First-principles data

With AM05, we obtain for Hf₂O₈SiTi [Cmm2] (+1% (100) biaxial strain) a calculated smallest direct gap of 2.029 eV.
With HSE06@PBE, we obtain for GeHf₂N₄ [Pm] a calculated smallest direct gap of 2.475 eV.
Calculations on NbO₇Y₃ [Cmmm] (10 GPa) with PBE yield a hole effective mass (harmonic mean over directions) of 1.508 mₑ.
With LDA (VWN), we obtain for IrO₄Ti [Cmmm] (uniaxial [001] strain of +1%) a density of states N(E) averaged over approximately E_F ± 0.2 eV of 0.369 states/eV per atom.
With PET-MAD-S 1.6 (machine-learned potential), we obtain for PdPtSi [F-43m] (uniaxial [001] strain of -3%) a softest optical mode frequency at q = 0 (negative if unstable) of 162.5 cm-1.
Calculations on K2PdCl4 [P4/mmm] with PET-MAD-S 1.6 (machine-learned potential) yield a volume per atom of 29.1 Å3/atom. In the lab, it shows a volume of 28.77 Å³/atom (diffraction).
With SevenNet-0 (machine-learned potential), we obtain for CoNi₂PtSi₄ [Pm] (remark: doubtful: it relaxed to a cell whose proportions differ from the given one's by over 8%; without LO-TO splitting) a highest-frequency Γ mode without LO–TO splitting of 367 cm-1.
Calculations on ordered WS₁.₅Se₀.₅ [P2₁/m] with HSE06 yield a calculated band gap of 1.36 eV.
With PBEsol, we obtain for Hf₃MoN₆Ti₂ [Pm] a volume per atom of 10.5 Å3/atom.
With optB88-vdW, we obtain for TeZn [P6₄22] a shear modulus (VRH average) of 24.84 GPa, a Hill-averaged Young's modulus of 63.39 GPa, a Poisson's ratio (Hill) of 0.276, a speed of sound (longitudinal, polycrystalline) of 3.696 km/s, a v_t (polycrystal) of 2.056 km/s and a θ_D from the mean sound velocity of 226.5 K. When TeZn (F-43m) is measured, the shear modulus is 23.5 GPa, the Young's modulus is 61.1 GPa, the Poisson's ratio is 0.3, the longitudinal speed of sound is 3.8 km/s (298 K) and the Debye temperature is 225.3 K (from elastic constants, ultrasonic elastic constants at low temperature).
With MACE-MPA-0 (machine-learned potential), we obtain for FeNiTe₂ [P-3m1] (-1.5% (10-10) biaxial strain) a volume per atom of 18.3 Å3/atom.
With PBE, we obtain for Ge₃Ni₂Pd₂Si [Pm] (remark: doubtful: it includes the strain energy of another functional's geometry) a ΔE_f of -0.38 eV atom⁻¹.
Calculations on PtPbSi [F-43m] with r2SCAN yield a density of states N(E) averaged over approximately E_F ± 0.2 eV of 0.375 states/eV per atom and a Fermi velocity averaged over the Fermi surface of 8.654 10⁵ m/s.
Calculations on Ag2ThN2 [P-3] (at 6 GPa) with PBEsol yield a calculated smallest direct gap of 0.689 eV.
With PBE, we obtain for N₆W₅Zr [P-31m] (uniaxial [1-100] strain of +1%, laterally clamped) a density of states N(E) averaged over approximately E_F ± 0.4 eV of 0.438 states/eV per atom, an elastic strain energy of 1.721 meV per atom and a σ (uniaxial, tension positive) of 5.242 GPa.
With PBEsol, we obtain for LaRe2SiC [Cmcm] a density of states N(E) averaged over approximately E_F ± 0.2 eV of 0.491 states/eV per atom.
With vdW-DF2, we obtain for BiO₆Sr₂Ta [Pmm2] (4 GPa) (remark: doubtful) a hole effective mass (harmonic mean over directions) of 1.106 mₑ.
Calculations on GeSn2N4 [P21/m] (+1% uniaxial strain along [001]) with MACE-MPA-0 (machine-learned potential) yield an elastic strain energy of 0.504 meV per atom and a σ (uniaxial, tension positive) of 1.053 GPa.
With GW (G₀W₀@LDA), we obtain for Rb₂Te [P6₃/mmc] a calculated band gap of 2.75 eV. Experiment gives Rb2Te (phase not stated) a band gap of 3.3 eV.
Calculations on AlInN₄Sc₂ [R-3m] with PBEsol yield a m_e* of 0.52 mₑ.
With PBE, we obtain for ordered Sn₀.₇₅Si₀.₂₅O₂ [Cmmm] (uniaxial [001] strain of +2%) a unit-cell edge length a of 6.551 Å, a length of lattice vector b of 6.587 Å, a unit cell dimension c of 6.354 Å, a mass density of 6.204 g/cc, a mean nearest-neighbor separation of 1.932 Å and a shortest O–neighbor distance in the first coordination shell of 1.844 Å.
With LDA, we obtain for Ga₂Ge₂LiMg [P3m1] a density of states N(E) averaged over approximately E_F ± 0.2 eV of 0.292 states/eV per atom.
Calculations on AlInN₇Sc₅ [Cm] with PET-OMat-S (machine-learned potential) yield a bulk elastic modulus of 190 GPa.
With PBE+D3, we obtain for Ge₃N₈Si₂Sn [Pm] (+4.5% shear, axes [001] and [010]) (remark: doubtful) a hole effective mass (harmonic mean over directions) of 1.399 mₑ.
With PET-OMAD-S (machine-learned potential), we obtain for CGe₃Si₃Sn [Pmm2] (-3.6% (001) biaxial strain) a volume per atom of 18.4 Å3/atom.
Calculations on CuFe2Co2Ni7 [P-4m2] with PBEsol yield a unit-cell edge length a of 3.494 Å, a unit cell dimension c of 10.39 Å, a mass density of 9.215 g/cc, a mean nearest-neighbor separation of 2.433 Å, a shortest Cu–neighbor distance in the first coordination shell of 2.470 Å and a longest Cu–X distance (X = first-shell neighbor) of 2.486 Å.
With r2SCAN, we obtain for AlF₆K₂Na [Fm-3m] (remark: doubtful) a hole effective mass (harmonic mean over directions) of 3.661 mₑ.
Calculations on Bi₂CoPd₅ [Pmma] with PBE yield a volume per atom of 17.4 Å3/atom.
Calculations on ordered Sn₀.₅Si₀.₅S₂ [I-4] with PBE+D3(BJ) yield a m_e* of 0.44 mₑ.
With LAK, we obtain for B₂CS [P3m1] a m_e* of 1.18 mₑ.
Calculations on CHgOSn [R3m] (+3.6% shear, axes [1-100] and [0001]) with PBE (remark: doubtful) yield a longest Hg–X distance (X = first-shell neighbor) of 2.525 Å.
With rev-vdW-DF2, we obtain for cubic GeTe [Fm-3m] a bulk elastic modulus of 48 GPa. Experiment gives GeTe (R3m) a bulk modulus of 49.9 GPa.